Formula; Space group; System; Theory; Remark; Result; expt.
ordered Zr0.5Ti0.5Si2; P-1, #2; (010)-oriented surface, 15.1 Å thick; PET-OMat-S (machine-learned potential); -; surface energy γ 1.47 J m-2; -
NiSn2; Fm-3m, #225; neutral Sn-site vacancy (V_{Sn}), periodic cell with 24 atoms; PBEsol+DMFT; -; "largest lasting magnetic moment of any d shell in the paramagnetic regime 0.038 μ_B; largest instantaneous d-shell moment m_inst 0.962 μ_B"; -
SrZnSb2; Pnma, #62; -; r2SCAN; -; V/N 28.2 Å³ per atom; volume 28.08 Å³/atom (diffraction)
Fe5CoPt4; Pmmm, #47; -; r2SCAN; -; enthalpy of formation -0.27 eV per atom; -
PdAsS; P213, #198; -; r2SCAN; -; DOS within ~0.4 eV of E_F 0.426 states/eV per atom; -
MgScGa; F-43m, #216; (110)-oriented surface, 9.0 Å thick; HSE06; -; theoretical band-gap energy 0.44 eV; -
ordered Cd0.625Zn0.375S; P3m1, #156; neutral Zn-site vacancy (V_{Zn}) (site 3 of 3), 48 atoms per supercell, pure elements as reference; PET-OMAD-S (machine-learned potential); -; E_form 3.85 eV; -
boron nitride; P-6m2, #187; Au-on-B substitution (Au_{B}) (site 1 of 2), 5.56% Au substitution; r²SCAN+rVV10; -; "total magnetization of the cell 2 μ_B; maximum local spin moment 0.354 μ_B"; -
Pt9ZnSn2; P4/mmm, #123; neutral Pt-site vacancy (V_{Pt}) (site 3 of 4), periodic cell with 24 atoms; HSE06; doubtful: the average over energy may be far from the value at the Fermi level itself, and can even change the other way; DOS within ~0.4 eV of E_F 0.447 states/eV per atom; -
Li2CdSiSe4; I-42m; -; PBEsol; -; V/N 23.4 Å³ per atom; -
TiAl4; I4/m, #87; -; GAM; -; theoretical band-gap energy 0.00 eV; -
LaRuIrB2; I-4m2, #119; -; PBEsol+DMFT; -; "largest lasting magnetic moment of any d shell in the paramagnetic regime 0.034 μ_B; largest instantaneous d-shell moment m_inst 1.480 μ_B; effective mass enhancement 1.029"; -
Ti2MnTe6; C2/m, #12; freestanding sheet, 1 layer thick; HSE06; -; total magnetic moment per atom 0.37 Bohr magnetons per atom; -
La5Ga2; C2/c, #15; (001)-oriented surface, 4.3 Å thick; r2SCAN; -; work function 2.80 eV; -
RhAg7; Fm-3m, #225; -; HSE06; -; "DOS within ~0.4 eV of E_F 0.305 states/eV per atom; G_VRH 31.96 GPa; VRH Young's modulus 86.99 GPa; elastic stiffness constant C11 126.5 GPa; elastic stiffness constant C12 93.11 GPa; elastic stiffness constant C44 49.27 GPa"; -
y-YPS; -; B-on-Si substitution (B_{Si}) (site 1 of 2), 1 in every 8 substituted; PBEsol; -; "total magnetization of the cell 1 μ_B; maximum local spin moment 0.336 μ_B"; -
RbNa2H3; Immm; -; PBEsol; -; "G_VRH 13.03 GPa; VRH Young's modulus 31.57 GPa; polycrystalline Poisson's ratio ν (Hill average) 0.212; polycrystalline longitudinal sound velocity 4.131 km/s; aggregate shear-wave velocity V_S 2.498 km/s"; -
La5CoAu2; Pbam, #55; -; PBEsol; -; V/N 27.6 Å³ per atom; -
KCrS2O8; P-3, #147; Cl-on-O substitution (Cl_{O}) (4-fold site), 1 in every 24 substituted; GW (G0W0 from r²SCAN); -; "theoretical largest energy gap near the Fermi level 3.180 eV; theoretical energy separation between the highest filled and lowest empty states 3.180 eV"; -
Ti4Cu3Al; P4mm, #99; neutral Ti-site vacancy (V_{Ti}) (site 4 of 4), 32 atoms per supercell, pure elements as reference; r²SCAN+D3(BJ)-ATM; -; E_form 2.89 eV; -
Ba2LaTaO6; R-3, #148; Cu-on-Ta substitution (Cu_{Ta}), 1 in every 4 substituted; DD-RSH-CAM; -; "theoretical largest energy gap near the Fermi level 2.834 eV; theoretical energy separation between the highest filled and lowest empty states 2.424 eV"; -
In3Ga2As3Sb2; Imm2, #44; (010)-oriented surface, 8.7 Å thick; r²SCAN+D3(BJ); doubtful: it includes the strain energy of another functional's geometry; surface energy γ 0.64 J m-2; -
CrPt5; Amm2, #38; Ni-on-Cr substitution (Ni_{Cr}), 1 in every 6 substituted; PBEsol; -; "DOS within ~0.4 eV of E_F 1.397 states/eV per atom; spin polarization ratio near the Fermi energy 9.28 %; maximum local spin moment 2.407 μ_B"; -
ordered Hg0.5Zn0.5S; Pmn21, #31; (100)-oriented surface, 9.8 Å thick; PBEsol; -; VBM depth below vacuum 5.79 eV; -
rutile vanadium(IV) oxide; -; Y-on-vanadium substitution (Y_{V}), 1 in every 8 substituted; r2SCAN; -; "unit-cell edge length a 4.580 angstrom; lattice parameter c 2.943 angstrom; average bond length at the dopant site (6 nearest neighbors) 2.199 angstrom; atomic volume change ΔΩ/Ω_0 5.809 %"; -
plumbous chloride; Fm-3m, #225; neutral Pb self-interstitial (Pb_{i}), periodic cell with 24 atoms; HSE06; -; "theoretical largest energy gap near the Fermi level 1.954 eV; theoretical energy separation between the highest filled and lowest empty states 1.266 eV"; undoped PbCl2 (orthorhombic, Pnma): band gap 4.88 eV (298 K)
nickel bismuthide; Cmcm, #63; (100)-oriented surface, 3.7 Å thick; HSE03+SOC; doubtful: it includes the strain energy of another functional's geometry; surface energy γ 0.44 J m-2; -
Sr3TiAl2O9; P-3m1, #164; -; r2SCAN; -; "unit-cell edge length a 5.423 angstrom; lattice parameter c 6.651 angstrom; mass density 4.986 g/cm^3; average nearest-neighbor distance ⟨d_NN⟩ 2.065 angstrom; average distance between Sr and its 12 nearest neighbours 2.713 angstrom"; -
Nb5Mo4; I4/mmm; (110) surface, 20.4 Å film; HSEsol; -; DOS within ~0.2 eV of E_F 0.667 states/eV per atom; -
In5N4P; R3m; (11-20) surface, 7.2 Å film; LDA; -; EA 4.78 eV; -
Ta4AuSiC2; P-6m2, #187; Cu-on-Au substitution (Cu_{Au}), 1 in every 4 substituted; LDA; -; DOS within ~0.4 eV of E_F 0.441 states/eV per atom; -
BaSrCdPBi; Cmc21; (100) surface, 9.2 Å film; PBEsol; -; VBM depth below vacuum 3.39 eV; -